SnGeO4 (space group Cmmm)
functional: rigid-ion Morse (force field)
Voigt–Reuss–Hill shear modulus: 136.7 GPa
VRH-averaged elastic modulus E: 346.2 GPa

LuAgSeTe (space group R3m, rhombohedral)
functional: PET-OMat-S+D3(BJ) (machine-learned potential)
Voigt–Reuss–Hill shear modulus: 17.45 GPa
VRH-averaged elastic modulus E: 47.67 GPa
c<sub>11</sub>: 99.16 GPa
c<sub>12</sub>: 41.12 GPa
c<sub>13</sub>: 46.42 GPa
c<sub>33</sub>: 72.36 GPa

ordered GaSe<sub>0.125</sub>S<sub>0.875</sub> (space group P3m1, trigonal)
functional: PET-OMAD-S+D3(BJ) (machine-learned potential)
Voigt–Reuss–Hill shear modulus: 26.29 GPa
VRH-averaged elastic modulus E: 65.40 GPa
c<sub>11</sub>: 120.3 GPa
c<sub>12</sub>: 29.88 GPa
c<sub>13</sub>: 12.30 GPa
c<sub>33</sub>: 60.46 GPa

Sc<sub>3</sub>TiN<sub>4</sub> (space group Pm-3m, cubic)
functional: PET-MAD-S 1.6 (machine-learned potential)
Voigt–Reuss–Hill shear modulus: 178.0 GPa
VRH-averaged elastic modulus E: 422.6 GPa
c<sub>11</sub>: 466.2 GPa
c<sub>12</sub>: 104.3 GPa
c<sub>44</sub>: 176.1 GPa

zinc-blende ScN
functional: r2SCAN+rVV10
Voigt–Reuss–Hill shear modulus: 46.62 GPa
VRH-averaged elastic modulus E: 126.8 GPa
total energy with respect to the NaCl-type structure: 380.9 meV atom⁻¹
Poisson's ratio (Hill): 0.360
polycrystalline longitudinal sound velocity: 7.941 km/s

zinc-blende AlP (space group F-43m)
functional: SevenNet-0 (machine-learned potential)
Voigt–Reuss–Hill shear modulus: 30.68 GPa
VRH-averaged elastic modulus E: 82.26 GPa
c<sub>11</sub>: 114.3 GPa
c<sub>12</sub>: 71.95 GPa
c<sub>44</sub>: 39.36 GPa
Poisson's ratio (Hill): 0.341

Ga<sub>2</sub>CO (space group R3m, rhombohedral)
functional: SevenNet-l3i5 (machine-learned potential)
Voigt–Reuss–Hill shear modulus: 58.12 GPa
VRH-averaged elastic modulus E: 151.9 GPa
c<sub>11</sub>: 270.1 GPa
c<sub>12</sub>: 138.9 GPa
c<sub>13</sub>: 62.80 GPa
c<sub>33</sub>: 172.1 GPa

Pt<sub>2</sub>LiZn (space group P4/mmm, tetragonal)
functional: PET-OMAD-S (machine-learned potential)
Voigt–Reuss–Hill shear modulus: 57.66 GPa
VRH-averaged elastic modulus E: 153.3 GPa
c<sub>11</sub>: 182.5 GPa
c<sub>12</sub>: 127.3 GPa
c<sub>13</sub>: 129.2 GPa
c<sub>33</sub>: 212.1 GPa

cubic perovskite PbSnO<sub>3</sub>
functional: LDA
Voigt–Reuss–Hill shear modulus: 92.24 GPa
VRH-averaged elastic modulus E: 235.7 GPa
c<sub>11</sub>: 320.3 GPa
c<sub>12</sub>: 104.7 GPa
c<sub>44</sub>: 83.12 GPa

lonsdaleite Si
functional: revPBE
Voigt–Reuss–Hill shear modulus: 61.31 GPa
VRH-averaged elastic modulus E: 148.7 GPa
c<sub>11</sub>: 175.6 GPa
c<sub>12</sub>: 47.35 GPa
c<sub>13</sub>: 32.06 GPa
measured: Si (Fd-3m): shear modulus = 68.1 GPa (Voigt average of single-crystal constants), Young's modulus = 162 GPa

Cs<sub>3</sub>Cl<sub>2</sub>Br (space group P-6m2, hexagonal)
functional: PBE
Voigt–Reuss–Hill shear modulus: 5.03 GPa
VRH-averaged elastic modulus E: 13.14 GPa
c<sub>11</sub>: 15.95 GPa
c<sub>12</sub>: 8.80 GPa
c<sub>13</sub>: 7.20 GPa

Ge<sub>3</sub>C (space group P-4m2, tetragonal)
functional: PBE
Voigt–Reuss–Hill shear modulus: 59.91 GPa
VRH-averaged elastic modulus E: 147.6 GPa
c<sub>11</sub>: 157.4 GPa
c<sub>12</sub>: 58.84 GPa
c<sub>13</sub>: 56.97 GPa
c<sub>33</sub>: 166.6 GPa

In<sub>2</sub>GaAl<sub>3</sub>P<sub>6</sub> (space group P3m1, trigonal)
functional: PET-OMat-S (machine-learned potential)
Voigt–Reuss–Hill shear modulus: 39.83 GPa
VRH-averaged elastic modulus E: 100.8 GPa
c<sub>11</sub>: 127.2 GPa
c<sub>12</sub>: 48.60 GPa
c<sub>13</sub>: 36.14 GPa
c<sub>33</sub>: 150.1 GPa

trigonal Te (space group P3221)
functional: PBEsol
Voigt–Reuss–Hill shear modulus: 23.41 GPa
VRH-averaged elastic modulus E: 57.79 GPa
c<sub>11</sub>: 53.27 GPa
c<sub>12</sub>: 12.91 GPa
c<sub>13</sub>: 33.44 GPa
c<sub>33</sub>: 88.08 GPa
measured: shear modulus = 16 GPa (trigonal), Young's modulus = 41 GPa, C11 = 34.4 GPa (single crystal), C12 = 8.45 GPa (single crystal), C13 = 25 GPa (trigonal, single crystal), C33 = 72.2 GPa (single crystal, 295 K, sound velocity)

hexagonal La2O3 (space group P-3m1)
functional: r2SCAN
Voigt–Reuss–Hill shear modulus: 42.74 GPa
VRH-averaged elastic modulus E: 114.8 GPa
c<sub>11</sub>: 212.4 GPa
c<sub>12</sub>: 127.0 GPa
c<sub>13</sub>: 85.19 GPa

Rb<sub>2</sub>KNbO<sub>8</sub> (space group I-42m, tetragonal)
functional: PBEsol
Voigt–Reuss–Hill shear modulus: 13.41 GPa
VRH-averaged elastic modulus E: 35.37 GPa
c<sub>11</sub>: 77.57 GPa
c<sub>12</sub>: 20.15 GPa
c<sub>13</sub>: 17.05 GPa

TaTiRe2 (space group P2/m)
functional: PET-MAD-S 1.6 (machine-learned potential)
Voigt–Reuss–Hill shear modulus: 81.88 GPa
VRH-averaged elastic modulus E: 215.6 GPa
Poisson's ratio (Hill): 0.317
polycrystalline longitudinal sound velocity: 4.378 km/s
speed of sound (shear waves, polycrystal): 2.268 km/s
Debye temperature from elastic wave velocities: 302.0 K

Cd<sub>3</sub>Hg<sub>3</sub>S<sub>4</sub>Se<sub>2</sub> (space group P3m1, trigonal)
functional: Stillinger-Weber (force field)
Voigt–Reuss–Hill shear modulus: 29.21 GPa
VRH-averaged elastic modulus E: 75.45 GPa
c<sub>11</sub>: 101.7 GPa
c<sub>12</sub>: 41.48 GPa
c<sub>13</sub>: 37.65 GPa
c<sub>33</sub>: 106.2 GPa

TaWMo2 (space group P2/m)
functional: PET-OMAD-S (machine-learned potential)
Voigt–Reuss–Hill shear modulus: 89.03 GPa
VRH-averaged elastic modulus E: 238.7 GPa
Poisson's ratio (Hill): 0.341
polycrystalline longitudinal sound velocity: 5.038 km/s
speed of sound (shear waves, polycrystal): 2.477 km/s
Debye temperature from elastic wave velocities: 329.1 K

Cu<sub>2</sub>BiSb (space group P-6m2, hexagonal)
functional: PET-OMAD-S (machine-learned potential)
Voigt–Reuss–Hill shear modulus: 31.76 GPa
VRH-averaged elastic modulus E: 84.18 GPa
c<sub>11</sub>: 118.3 GPa
c<sub>12</sub>: 65.69 GPa
c<sub>13</sub>: 56.97 GPa
c<sub>33</sub>: 127.8 GPa

Cd3ZnTe4 (space group P3m1)
functional: PET-OMAD-S (machine-learned potential)
Voigt–Reuss–Hill shear modulus: 15.35 GPa
VRH-averaged elastic modulus E: 41.00 GPa
c<sub>11</sub>: 61.53 GPa
c<sub>12</sub>: 33.54 GPa
c<sub>13</sub>: 27.00 GPa
c<sub>33</sub>: 77.19 GPa

MnCoTe<sub>2</sub> (space group P-3m1, trigonal)
functional: PET-OMat-S (machine-learned potential)
Voigt–Reuss–Hill shear modulus: 29.57 GPa
VRH-averaged elastic modulus E: 74.25 GPa
c<sub>11</sub>: 88.15 GPa
c<sub>12</sub>: 19.65 GPa
c<sub>13</sub>: 40.59 GPa
c<sub>33</sub>: 78.78 GPa

ordered InP<sub>0.25</sub>As<sub>0.75</sub> (space group Pmm2, orthorhombic)
functional: r2SCAN
Voigt–Reuss–Hill shear modulus: 30.45 GPa
VRH-averaged elastic modulus E: 78.27 GPa
Poisson's ratio (Hill): 0.285
calculated Vickers hardness (empirical relation): 4.598 GPa
polycrystalline longitudinal sound velocity: 4.353 km/s

SnSi4Ge5 (space group Cm)
functional: PET-OMat-S (machine-learned potential)
Voigt–Reuss–Hill shear modulus: 44.46 GPa
VRH-averaged elastic modulus E: 108.5 GPa
Poisson's ratio (Hill): 0.220
calculated Vickers hardness (empirical relation): 6.714 GPa
polycrystalline longitudinal sound velocity: 5.405 km/s
speed of sound (shear waves, polycrystal): 3.240 km/s

fcc Sr
functional: rev-vdW-DF2
remark: doubtful: differences from other cells or methods may come from unequal k-meshes, smearings or other settings
Voigt–Reuss–Hill shear modulus: 6.83 GPa
VRH-averaged elastic modulus E: 17.13 GPa
c<sub>11</sub>: 16.11 GPa
c<sub>12</sub>: 9.39 GPa
c<sub>44</sub>: 10.93 GPa
measured: shear modulus = 6.1 GPa (fcc), Young's modulus = 15.7 GPa (α (A1), 298 K), C11 = 14.7 GPa (single crystal, 298 K), C12 = 12.04 GPa (from measured phonon spectra), C44 = 9.9 GPa (from measured phonon spectra)

Ti<sub>3</sub>Sn (space group Pm-3m, cubic)
functional: PET-OMat-S (machine-learned potential)
Voigt–Reuss–Hill shear modulus: 26.39 GPa
VRH-averaged elastic modulus E: 72.44 GPa
c<sub>11</sub>: 102.0 GPa
c<sub>12</sub>: 91.15 GPa
c<sub>44</sub>: 64.37 GPa
Poisson's ratio (Hill): 0.373

rock-salt SnTe (space group Fm-3m)
functional: r2SCAN
Voigt–Reuss–Hill shear modulus: 27.06 GPa
VRH-averaged elastic modulus E: 67.36 GPa
c<sub>11</sub>: 123.1 GPa
c<sub>12</sub>: 4.39 GPa
c<sub>44</sub>: 14.99 GPa
Poisson's ratio (Hill): 0.245
measured: shear modulus = 19.7 GPa (ultrasonic pulse echo), Young's modulus = 51.2 GPa (ultrasonic pulse echo), C11 = 112.5 GPa (298 K), C12 = 7.5 GPa (298 K), C44 = 11.72 GPa (298 K), Poisson's ratio = 0.267 (isotropic average of measured elastic constants)

Mo2Co3Ni3 (space group P4mm)
functional: SevenNet-0 (machine-learned potential)
Voigt–Reuss–Hill shear modulus: 74.97 GPa
VRH-averaged elastic modulus E: 204.4 GPa
c<sub>11</sub>: 318.4 GPa
c<sub>12</sub>: 212.0 GPa
c<sub>13</sub>: 216.1 GPa
c<sub>33</sub>: 312.7 GPa

ordered Rb<sub>0.5</sub>Na<sub>0.5</sub>TaO<sub>3</sub> (space group P4/mmm, tetragonal), on the lattice of KNaTa2O6
functional: SevenNet-l3i5+D3(BJ) (machine-learned potential)
Voigt–Reuss–Hill shear modulus: 108.2 GPa
VRH-averaged elastic modulus E: 275.8 GPa
c<sub>11</sub>: 443.7 GPa
c<sub>12</sub>: 86.42 GPa
c<sub>13</sub>: 79.16 GPa
c<sub>33</sub>: 455.5 GPa

Re<sub>3</sub>P (space group I-42m, tetragonal)
functional: MACE-MPA-0 (machine-learned potential)
Voigt–Reuss–Hill shear modulus: 99.59 GPa
VRH-averaged elastic modulus E: 274.3 GPa
c<sub>11</sub>: 548.6 GPa
c<sub>12</sub>: 362.5 GPa
c<sub>13</sub>: 289.4 GPa
c<sub>33</sub>: 430.3 GPa

Ga4PAs3 (space group Amm2), on the lattice of Al4PAs3
functional: GFN1-xTB (tight binding)
Voigt–Reuss–Hill shear modulus: 35.00 GPa
VRH-averaged elastic modulus E: 93.53 GPa
Poisson's ratio (Hill): 0.336
polycrystalline longitudinal sound velocity: 5.245 km/s
speed of sound (shear waves, polycrystal): 2.606 km/s
Debye temperature from elastic wave velocities: 313.0 K

Zn4GeSiO8 (space group I-4)
functional: PBEsol
Voigt–Reuss–Hill shear modulus: 40.98 GPa
VRH-averaged elastic modulus E: 111.3 GPa
c<sub>11</sub>: 160.8 GPa
c<sub>12</sub>: 115.6 GPa
c<sub>13</sub>: 113.3 GPa